rev-vdW-DF2 gives CuS₂ (space group P4̄2₁m, No. 113) a magnetic moment per atom of 0.0 μB per atom.

r2SCAN's bands fitted to HSE06's (with spin-orbit coupling) predicts that MoSBr (space group F4̄3m, No. 216) (temperature: 900, bands: hse06, carriers: electrons, doping: 19) has a HSE06+SOC band gap of the bands used of 1.72 eV.

DFT (r2SCAN) gives PoO₂ (space group Fm3̄m, No. 225) an atomic volume of 14 Å^3/atom. Measurements on PoO2 (Fm-3m) find a volume of 14.93 Å³/atom (diffraction).

DFT (r2SCAN) gives Y₂HfO₅(011) (space group Cmcm, No. 63) an E_surf of 1.1 J/m2.

DFT (r2SCAN) predicts that ScHfTe₃ (space group R3̄, No. 148) has a magnetic moment per atom of 0.0 μB per atom.

hybrid DFT (HSE06) predicts that InAsS₄ (space group I4̄, No. 82) (window: 150 450) has a wavenumber of the most intense Raman band in the 150–450 cm⁻¹ region at the HSE06 level of 264 cm⁻¹, a Raman scattering efficiency of the strongest peak in the 150–450 cm⁻¹ range (HSE06) of 1215.7 10⁻⁹ per cm and steradian, a HSE06 Raman efficiency summed over all non-longitudinal modes between 150 and 450 cm⁻¹ of 2053.3 10⁻⁹ per cm and steradian, an area of the most intense Raman band in the 150–450 cm⁻¹ range as a percentage of the full-spectrum area (HSE06) of 36 % and a frequency of the highest optical mode at Γ calculated with the HSE06 hybrid functional, neglecting LO–TO splitting of 424 cm⁻¹.

r2SCAN+U gives CoTiTa₂O₈ (space group Cmmm, No. 65) (remark: without LO-TO splitting) a highest-frequency Γ mode without LO–TO splitting of 842 cm⁻¹.

perturbation theory (r2SCAN) gives CsScSe2 (space group R-3m) (temperature: 300, bands: hse06, carriers: electrons, doping: 19) an electronic dielectric constant supplied to AMSET of 6.0.

DFT (r2SCAN) predicts that V₃WN₄ (space group P6̄m2, No. 187) has a crystallographic density Dx of 9.12 g/cm3, a decomposition energy (negative if stable) of 16 meV/atom, an energy of cohesion of 6.26 eV per atom and a total DOS at the Fermi energy of 0.31 per eV per atom.

DFT (r2SCAN) gives WB₆O₁₂ (space group R3̄, No. 148) (temperature: 300) a lattice contribution to the thermal conductivity at 300 K, maximized over direction (Boltzmann equation, r2SCAN functional) of 3.52 W/m·K, an isotropic average of the lattice thermal conductivity tensor at 300 K without isotopic disorder (phonon Boltzmann equation, r2SCAN meta-GGA) of 2.12 W/m·K, a τ_4ph⁻¹/τ_tot⁻¹ for heat-carrying modes (r2SCAN-BTE, T = 300 K) of 24.8 %, a Λ at κ_cum/κL = 0.5 (r2SCAN phonon BTE, 300 K) of 2.7 nm, a κL along a at 300 K (BTE, r2SCAN) of 1.35 W/m·K and a phonon thermal conductivity along b at 300 K from r²SCAN Boltzmann transport calculations of 1.35 W/m·K.

hybrid DFT (HSE06) predicts that CuNbW₂Te₆ (space group Cmc2₁, No. 36) has a theoretical band gap of 0.7 eV.

r2SCAN+rVV10 predicts that AuGaSe₂ (space group Ibam, No. 72) (temperature: 300) has a κL along c at 300 K (r2SCAN-BTE) of 6.08 W/m·K.

DFT (r2SCAN) gives SrNiGa6 (space group P4/mmm) an electron-phonon resistivity at 300 K of 15 micro-ohm cm.

DFT (r2SCAN) gives LiPd₄O₅ (space group Pmmm, No. 47) (remark: the magnetic order is undecided) a maximum local magnetic moment of 0.12 μB, a saturation magnetization of 0.03 T, a magnitude of the spin polarization at the Fermi level of 20 % and an energy of the lowest non-ferromagnetic order relative to the ferromagnetic state of 2.3 meV per magnetic atom.

Boltzmann equation in PET-MAD, on a structure that the potential relaxed and DFT didn't gives Li5BaYHgSb4 (space group P3m1) (temperature: 300) an isotropic average of the lattice thermal conductivity κl at 300 K from MLP-based BTE calculations of 0.85 W/m·K, a maximum directional lattice thermal conductivity κ_lat at T = 300 K (BTE with MLIP force constants) of 1.00 W/m·K, a LTC in the most thermally resistive direction at 300 K from the phonon Boltzmann equation with MLIP force constants of 0.57 W/m·K, a ratio of maximum to minimum directional lattice thermal conductivity at 300 K from the Boltzmann transport equation with a machine learning interatomic potential of 1.75, an isotropic average of κl at 300 K in the absence of isotopic disorder (MLFF-based Boltzmann transport calculation) of 0.86 W/m·K and a MLIP-BTE average phonon linewidth normalized by frequency at 300 K of 6.19 %.

DFT (r2SCAN) gives ScMo₃B₈ (space group P6/mmm, No. 191) a shear modulus G of 192 GPa and an elastic modulus of 471 GPa.